{"compound": "Pt₃Cr", "space_group": "P6₃/mmc", "system": "AFM ↑↓↑↓", "method": "r2SCAN", "largest spin moment on one atom [μB]": 3.250, "expt.": "Pt3Cr (Pm-3m): ordered moment 2.88 μB (for Cr, polarized neutron diffraction)"}
{"compound": "layered LiCrO2", "space_group": "R-3m", "system": "spins alternating (0001) planes", "method": "r2SCAN", "largest spin moment on one atom [μB]": 2.864, "expt.": "LiCrO2 (R-3m): ordered moment 2.68 μB (for Cr, give or take 0.13)"}
{"compound": "HgCoF₂", "space_group": "R3̄m", "system": "spin-parallel state", "method": "PBEsol", "largest spin moment on one atom [μB]": 2.501}
{"compound": "CrLi₂Cl₄", "space_group": "C2/m", "method": "r2SCAN", "largest spin moment on one atom [μB]": 3.744}
{"compound": "CuFeAg₂P₂O₈", "space_group": "P4̄", "method": "AM05", "largest spin moment on one atom [μB]": 3.704}
{"compound": "NiBaTe₂O₈", "space_group": "R3̄", "system": "uud spin arrangement", "method": "HLE16", "largest spin moment on one atom [μB]": 1.502}
{"compound": "U₃O₈", "space_group": "P3̄1m", "system": "+5.4% [11̄00]/[112̄0] shear strain", "method": "HSE06", "largest spin moment on one atom [μB]": 0.868}
{"compound": "CuFeSbAsO₆", "space_group": "R3", "method": "r2SCAN", "largest spin moment on one atom [μB]": 1.997}
{"compound": "stannite InMn₂CuSe₄", "system": "uniaxial strain ∥ [110]: +1%, transverse dimensions constant", "method": "r2SCAN", "largest spin moment on one atom [μB]": 4.368, "energy relative to the unstrained cell [meV/atom]": 0.648, "uniaxial stress, positive in tension [GPa]": 0.841}
{"compound": "NbFeBiSrO₆", "space_group": "R3", "system": "(0001)-plane biaxial strain: -1.5%", "method": "rSCAN", "largest spin moment on one atom [μB]": 3.635}
{"compound": "rutile VO₂", "space_group": "P4₂/mnm", "system": "+1.12% [110]/[001] shear strain", "method": "HSE06", "remark": "doubtful: the cells may be in different spin or electronic states, so their differences needn't come from the stated change", "largest spin moment on one atom [μB]": 0.909}
{"compound": "Pt₃TiSe₆Te₂", "space_group": "P3m1", "method": "HSE12", "remark": "doubtful: the k-mesh, or the interpolation on it, may be too coarse", "largest spin moment on one atom [μB]": 0.093}
{"compound": "MnReIr8", "space_group": "P4/m", "system": "spins 120° spiral", "method": "AM05", "largest spin moment on one atom [μB]": 2.371}
{"compound": "double perovskite SmNaCs₂Cl₆", "system": "at 6 gigapascals", "method": "PBEsol+SOC", "largest spin moment on one atom [μB]": 4.948, "largest orbital moment on one atom, in size [μB]": 2.404}
{"compound": "RuY₂LiO₆", "space_group": "P2₁/c", "method": "PBEsol", "largest spin moment on one atom [μB]": 1.893}
{"compound": "Cr₂OSBr₂", "space_group": "Pmmn", "system": "at 1 gigapascals", "method": "HISS", "largest spin moment on one atom [μB]": 2.802}